formula	space group	system	method	volume [Å³/atom]	observed
Ni₄In₅	I4/mmm	-	HISS	16.6	-
TaRu3	Pmm2	-	r2SCAN meta-GGA	14.6	-
CoRhCl6	R-3	at 3 GPa	rMS-RPBEl	20.2	-
krypton	Im-3m	-	PET-OMat-S+D3(BJ) (machine-learned potential)	52.2	-
B1-MoN	Fm-3m	-	GAM	10.2	MoN (P63mc): volume 10.01 Å³/atom (diffraction)
TlCrF₆	R-3	(0001)-plane biaxial strain: +1.5%	r2SCAN+rVV10	13.1	-
calcium scandate	Pnma	+1.5% uniaxial deformation along [010]	r2SCAN meta-GGA	11.9	unstrained CaSc2O4 (Pnma): volume 12.20 Å³/atom (diffraction)
Al₅N₂P₂As	I-4m2	-	GGA-PBEsol	16.1	-
NdIr₂Cd	Pmma	-	MACE-MPA-0 (machine-learned potential)	21.6	-
CoPd₂Ni₉	I4/mmm	ordering with I4/mmm symmetry, 67% of pairs unlike	r2SCAN meta-GGA	11.4	-
4H-germanium	-	+1% uniaxial deformation along [0001]	LAK	24.5	unstrained Ge (Fd-3m): volume 22.64 Å³/atom (298 K, diffraction)
ordered Zr₀.₅Ti₀.₅PtSi	P-4m2	-	N12	17.4	-
MgGa₂	I4/mmm	-	GGA-PBEsol	18.2	MgGa2 (P63/mmc): volume 19.01 Å³/atom (diffraction)
FePt₂Ni	Pmmm	-	rVV10	14.0	-
ordered SnS₀.₂₅Se₀.₇₅	C2/m	-1.6% uniaxial deformation along [001]	SCAN	26.2	-
Hf₃FeRh₂	P4/mmm	(001)-plane biaxial strain: -1.2%	r2SCAN meta-GGA	16.5	-